- Ba3W2O9 (space group R-3c), substitutional sodium impurity at the barium site, substituted fraction x = 1/6: r²SCAN calculated widest band gap in the vicinity of the Fermi level 3.286 eV, calculated E_gap (HOMO-LUMO) 0.705 eV
- calcium tungstate (space group I41/amd), substitutional niobium impurity at the tungsten site, substituted fraction x = 1/6: HSE calculated widest band gap in the vicinity of the Fermi level 5.006 eV, calculated E_gap (HOMO-LUMO) 0.693 eV, net μ_spin per cell 1 μB, maximum site-projected spin moment 0.255 μB
- cesium tetrachloroaluminate (space group Pnma): HSE calculated direct band gap 6.832 eV
- Cs2MnCl4Br2 (space group I4/mmm): HSE magnetic moment 0.3 Bohr magnetons per atom
- NaRhS2 (space group P-3m1), (11-20) slab, slab thickness = 7.2 Å: r²SCAN ⟨d_NN⟩ 2.409 Å, film thickness t from the outermost nuclear positions 5.472 Å, minimum distance between any two atoms 2.256 Å
- germanium monoxide, substitutional aluminum impurity at the germanium site in a sheet, Al doping level: 25%: LAK net μ_spin per cell 1 μB, maximum site-projected spin moment 0.178 μB
- Sn2TiO4 (space group P42/mbc), substitutional manganese impurity at the titanium site, substituted fraction x = 1/4: r²SCAN calculated widest band gap in the vicinity of the Fermi level 0.659 eV, calculated E_gap (HOMO-LUMO) 0.659 eV [experiment: undoped Sn2TiO4 (P42/mbc): band gap 1.5 eV (powder, surface photovoltage spectroscopy)]
- cubic zinc selenide, substitutional silicon impurity at the selenium site, substituted fraction x = 1/16: r²SCAN ΔE_sub 4.5 eV
- ZrPd2O6 (space group P-31m), (11-20) slab, slab thickness = 10.2 Å: HSE ionization potential 7.7 eV
- La3InO6 (space group Cmc21), substitutional lead impurity at the indium site, substituted fraction x = 1/4: DFT-LDA (remark: doubtful: it includes the strain energy of another functional's geometry) ΔE_sub 2.0 eV
- Sr2Zn3InAl4 (space group C222), substitutional nickel impurity at the zinc site (4-fold site), substituted fraction x = 1/9: r2SCAN+rVV10 (remark: doubtful: it includes the strain energy of another functional's geometry) ΔE_sub 0.1 eV
- In4S5Br, free-standing 2D crystal, intermediate pair: TM (remark: doubtful: it includes the strain energy of another functional's geometry) pair interaction energy (negative = attractive) 0.027 eV
- La2RuPd (space group Fm-3m), (110) slab, slab thickness = 7.5 Å: r²SCAN surface energy σ 1.0 J m⁻²
- BaCaZnSe3 (space group Cmcm), La substituting for Ca, 1 in 6: r²SCAN a 4.282 Å, lattice parameter b 14.13 Å, c lattice constant 11.19 Å, average distance from the dopant site to its 6 nearest neighbors 3.004 Å, per-atom volume change ΔV/V_0 1.965 %
- Sc10As3Se3 (space group P-62m), neutral antisite arsenic on the scandium sublattice (5-fold site), 32 atoms/cell: r²SCAN average displacement of first-nearest-neighbor atoms away from the defect site 0.079 Å, greatest distance moved by any host atom 0.178 Å
- ordered Ta0.6Nb0.4C (space group Immm), (010) slab, slab thickness = 8.9 Å: optPBE-vdW work function 3.7 eV